Simulation summary

Within DFT-r2SCAN, NiPdHg$_2$ [#123] is found to have a calculated VBM–CBM gap of 0.00 eV. Within DFT-PBEsol, Cu2HgGeSe2Te2 [Fmm2] is found to have a calculated VBM–CBM gap of 0.00 eV. Within DFT-r2SCAN, MgBi$_2$O$_4$ [#12] is found to have a directionally averaged hole effective mass (harmonic mean) of 0.955 m_e. Within N12, ScNi$_2$Si$_3$ [#139] (uniaxial strain ∥ [100]: +2%) is found to have a volume of 13.7 Å³ per atom. Pt$_3$Pd$_4$ [#146] was studied in DFT-PBEsol, where its wavenumber of the lowest-lying optical phonon at the Brillouin zone centre (negative if imaginary) equals 103.6 cm^-1. Co$_6$NiPd [#6] (67% unlike-species pairs, Pm ordering) was studied in EAM (force field), where its aggregate shear-wave velocity V$_S$ equals 2.519 km s⁻¹ and its Debye temperature from elastic constants equals 372.1 K. VNi [#123] was studied in DFT-PBEsol, where its Debye temperature from elastic constants equals 502.0 K. Within PET-MAD-S 1.6 (machine-learned potential), V8Hg [I4/mmm] is found to have a heat of formation of 0.05 eV/atom. When unstrained LaTaN2O (phase not stated) is measured, the optical gap is 2.0 eV (powder, diffuse reflectance onset). LaTaN2O [Fmmm] (+3% uniaxial strain along [100]) was studied in DFT-PBEsol, where its calculated VBM–CBM gap equals 0.52 eV. Al$_6$PAs$_5$ [#146] was studied in PET-MAD-S 1.6 (machine-learned potential), where its elastic tensor component C$_{44}$ equals 33.31 GPa, its ν (Hill average) equals 0.256, its empirically predicted hardness H$_V$ equals 6.231 GPa, its polycrystalline longitudinal elastic wave velocity v$_l$ equals 6.008 km s⁻¹, its aggregate shear-wave velocity V$_S$ equals 3.442 km s⁻¹ and its Debye temperature from elastic constants equals 403.0 K. O1-NiO2 [P-3m1] (+1.5% uniaxial strain along [0001]) was studied in optB86b-vdW (remark: doubtful: it relaxed to a cell whose proportions differ from the given one's by over 8%), where its CBM effective mass equals 0.78 m_e. Within DFT-PBEsol, Zr4Ta4SiGe3 [Pm] (on the lattice of Zr4Mo4SiGe3) is found to have a Debye temperature from elastic constants of 402.7 K. Within DFT-HSE06, Ba$_2$Mg$_4$CoPt [#6] (remark: doubtful: it includes the strain energy of another functional's geometry) is found to have a heat of formation of -0.32 eV/atom. Within HSEsol, AgCu3Al6 [P3m1] is found to have a calculated VBM–CBM gap of 0.00 eV. Within DFT-r2SCAN, Y$_3$InN [#221] is found to have a K$_0$ of 92 GPa. Within DFT-HSE06, Na3MnO4 [I-42m] is found to have a calculated VBM–CBM gap of 3.59 eV. Na$_2$ZnSiTe$_4$ [#82] was studied in DFT-PBEsol (remark: doubtful: it relaxed to a cell whose proportions differ from the given one's by over 8%), where its directionally averaged hole effective mass (harmonic mean) equals 0.387 m_e. Within DFT-r2SCAN, W$_5$Te$_8$ [#12] is found to have a heat of formation of 0.11 eV/atom. Within DFT-r2SCAN, Mg2ScWO6 [R3] (R3 order with 25% unlike pairs) is found to have a volume of 10.9 Å³ per atom. Sn5C4Si3 [P3m1] was studied in DFT-r2SCAN, where its heat of formation equals 0.53 eV/atom. Within DFT-PBEsol, Mg$_3$Y$_3$Au$_2$Cu [#189] is found to have a N(E) within ~0.2 eV of E$_F$ of 0.778 states/eV per atom. Within HSEsol+SOC, Ba2Pt3HgSn4 [P-4m2] is found to have a volume of 24.1 Å³ per atom. Within PET-MAD-S 1.6 (machine-learned potential), GaSc$_2$B$_2$P$_4$N [#44] (remark: without LO-TO splitting) is found to have an ω$_{max}$(Γ) of 1070 cm^-1. SrNb$_2$O$_6$ [#162] (-1.6% equibiaxial strain in (0001)) was studied in vdW-DF2 (remark: doubtful), where its directionally averaged hole effective mass (harmonic mean) equals 3.663 m_e. Within DFT-PBEsol, TiRuCoAl [Pmmm] is found to have a volume of 12.8 Å³ per atom. ScY$_6$GaN$_8$ [#156] was studied in DFT-HSE06, where its onset energy of strong light absorption (abs. coeff. 10/μm) equals 3.190 eV, its reflectivity at 589 nm equals 21.84 %, its index of refraction n for 589 nm light equals 2.755, its extinction coefficient at 589 nm equals 0.010, its index of refraction n for 193 nm light equals 2.244 and its extinction coefficient at 193 nm equals 1.321. TiFe$_4$In [#216] was studied in MS-B86bl (remark: doubtful), where its calculated VBM–CBM gap equals 0.00 eV. As measured, unstrained MoGe2 (Pnma) has a volume of 15.65 Å³/atom (diffraction). beta-MoGe2 [I4/mmm] (+0.8% uniaxial strain along [110]) was studied in DFT-r2SCAN, where its volume equals 15.1 Å³ per atom. YbPd$_3$B [#221] was studied in DFT-r2SCAN, where its calculated VBM–CBM gap equals 0.00 eV. In experiments on unstrained PbS (Fm-3m), the band gap is 0.41 eV (powder, diffuse reflectance). PbS [#38] (+0.5% equibiaxial strain in (001)) was studied in sX-LDA, where its calculated VBM–CBM gap equals 0.36 eV. Within DFT-HSE06, Li5AsO5 [C2/m] is found to have a density ρ of 3.321 g/cm³, a mean nearest-neighbour (NN) spacing of 1.884 Å, a unit-cell parameter a of 9.308 Å, a unit-cell edge length b of 3.861 Å, a lattice constant c of 5.572 Å and a conventional unit-cell parameter β of 108.8 deg. Within DFT-r2SCAN, Pd$_5$Ag [#12] (+2% equibiaxial strain in (001)) is found to have a N(E) within ~0.2 eV of E$_F$ of 1.631 states/eV per atom and an average in-plane normal stress (+ tensile, − compressive) of 4.662 GPa.